First-principles data

Task: estimate the DFT (PBEsol) result for HgCuNa (P-6m2, #187) (remark: doubtful).
Answer: density of states within about 0.2 eV of the Fermi level 0.288 states/eV per atom and mean Fermi velocity 9.678 10⁵ m/s

Task: estimate the DFT (PBEsol) result for MnLaSi2 (Cmcm, #63) ((010) biaxial strain, ε = -2%).
Answer: longest distance from Mn to its first shell of neighbours 2.360 Å and strain normal to the (010) plane 1.689 %

Task: estimate the HSE06@PBE result for Zr2PbCaO6 (Pmm2, #25) (P = 2.5 GPa).
Answer: theoretical band gap 4.66 eV

Q: What does DFT (PBEsol) give for ordered Ge0.25Si0.75 (P2_1/m, #11) (P = 3 GPa)?
A: The theoretical band gap is 0.15 eV.

Task: estimate the DFT (PBE) result for ScAuGe (F-43m).
Answer: lattice constant a 6.285 Å, density 8.416 g/cm³ and mean distance to the nearest neighbour 2.721 Å

Q: What does hybrid DFT (HSE06) give for ZrSe2 (P-3m1, #164) (remark: doubtful: the step to a band edge, which was taken from another method's bands, may not hold here)?
A: The theoretical smallest direct gap is 1.663 eV.
In the lab, ZrSe2 (P-3m1) shows a smallest direct gap of 1.61 eV.

Q: What does DFT (PBEsol) give for FeGe2 (Fmmm, #69) ((110) biaxial strain, ε = +1%)?
A: The energy relative to the unstrained cell is 2.642 meV/atom and the mean in-plane stress, positive in tension is 3.118 GPa.

Q: What does DFT (r2SCAN) give for Co3Ru3MoTi (P4mm, #99)?
A: The density of states within about 0.2 eV of the Fermi level is 1.087 states/eV per atom.

Q: What does DFT (PBE) give for sulvanite-type TaCu3S4?
A: The density is 4.847 g/cm³, the mean distance to the nearest neighbour is 2.341 Å, the lattice constant a is 5.553 Å and the mean distance from the Ta site to its 4 nearest neighbours is 2.318 Å.
Measurements on it find a = 5.514 Å (powder).

Task: estimate the HSE06@PBE result for ordered Hf0.75Zr0.25O2 (P-4m2, #115).
Answer: theoretical smallest direct gap 6.425 eV

Task: estimate the DFT (PBE) result for AlGaYN3 (Cm, #8) (under uniaxial strain of +3% in the [100] direction) (remark: without LO-TO splitting).
Answer: top optical phonon 672 cm-1

Q: What does WC give for AlInMgO4 (R3m, #160) (remark: doubtful: it includes the strain energy of another functional's geometry)?
A: The energy of formation is -2.51 eV/atom.